Simulation summary

CdHg3S2Te2 (space group R3m) by Stillinger-Weber (force field) → V/N 29.1 Å³ per atom
AgSbS2 (space group P4mm, no. 99) by r²SCAN → V/N 22.1 Å³ per atom [measured: AgSbS2 (C2/c): volume 23.17 Å³/atom (diffraction)]
RbNaMgCdBi2 (space group Pmm2, no. 25) by r²SCAN → V/N 34.1 Å³ per atom
cesium tin telluride CsSnTe2 (space group I4/mcm, no. 140) by SevenNet-l3i5 (machine-learned potential) → V/N 41.9 Å³ per atom
zinc-blende SiGe (space group F-43m), +1% uniaxial strain along [001] by PET-OMat-S (machine-learned potential) → V/N 22.1 Å³ per atom
manganese germanide Mn2Ge (space group P-62m, no. 189) by PBEsol → V/N 13.3 Å³ per atom
Cu2SrCaMg2Si2N6 (space group C2, no. 5) by r²SCAN → V/N 12.2 Å³ per atom
Mn-Co-Mg-Al compound MnCo4MgAl2 (space group Pmmm, no. 47) by PET-OMat-S (machine-learned potential) → V/N 12.0 Å³ per atom
Ta-Mn-Ir-Rh compound TaMnIrRh (space group I-4m2, no. 119) by r²SCAN (remark: doubtful: it relaxed to a cell whose proportions differ from the given one's by over 8%) → V/N 15.0 Å³ per atom
tin germanide SnGe (space group Amm2, no. 38), -0.5% uniaxial strain parallel to [100] by LDA → V/N 22.1 Å³ per atom
C10H6Cl2N2O4 (space group P-1, no. 2), under biaxial strain of -2% in the (001) plane by HSE06+D3(BJ) (remark: doubtful: the cell isn't fully relaxed) → V/N 11.6 Å³ per atom [measured: unstrained C10H6Cl2N2O4 (P-1): volume 11.90 Å³/atom (150 K, diffraction)]
Ba6CaAu (space group I4/mmm) by PBEsol → V/N 47.0 Å³ per atom
scandium iron aluminum carbide Sc2FeAlC (space group P4/mmm, no. 123), 3 GPa by r²SCAN → V/N 14.7 Å³ per atom
sodium scandium sulfide NaScS2 (space group R-3m, no. 166), +1.5% uniaxial strain parallel to [11-20] by SevenNet-0+D3(BJ) (machine-learned potential) → V/N 19.5 Å³ per atom
Cd5SnS5Te (space group P3m1, no. 156) by BEEF-vdW → V/N 23.6 Å³ per atom
scandium zirconium nitride Sc4ZrN5 (space group I4/m, no. 87), under biaxial strain of +0.5% in the (100) plane by PBEsol → V/N 11.3 Å³ per atom
yttrium lithium oxide YLiO2 (space group P63/mmc, no. 194) by PBEsol → V/N 14.8 Å³ per atom [measured: YLiO2 (P21/c): volume 12.87 Å³/atom (diffraction)]
Mn3Fe9Co2Ni (space group Cm) by PBEsol (remark: doubtful) → V/N 10.1 Å³ per atom
Ta-Mo-Rh compound TaMoRh2 (space group P4/mmm, no. 123), 5 GPa by SevenNet-l3i5 (machine-learned potential) → V/N 15.2 Å³ per atom
C6H2Cl2O4 (space group P21/c) by PET-OMat-S+D3(BJ) (machine-learned potential) → V/N 12.3 Å³ per atom [measured: volume 12.31 Å³/atom (100 K, diffraction)]
TaPt6Sn (space group P4/mmm) by HSE06 → V/N 15.9 Å³ per atom
lutetium rhodium copper germanide Lu2RhCuGe4 (space group Amm2, no. 38) by SevenNet-0 (machine-learned potential) → V/N 18.2 Å³ per atom
Zr-Ti-Co compound ZrTi4Co (space group P4/mmm, no. 123) by SevenNet-l3i5 (machine-learned potential) → V/N 17.3 Å³ per atom
barium indium oxide Ba3In2O6 (space group I4/mmm, no. 139), -1.5% uniaxial strain parallel to [100] by r²SCAN → V/N 17.4 Å³ per atom [measured: unstrained Ba3In2O6 (I4/mmm): volume 17.33 Å³/atom (diffraction)]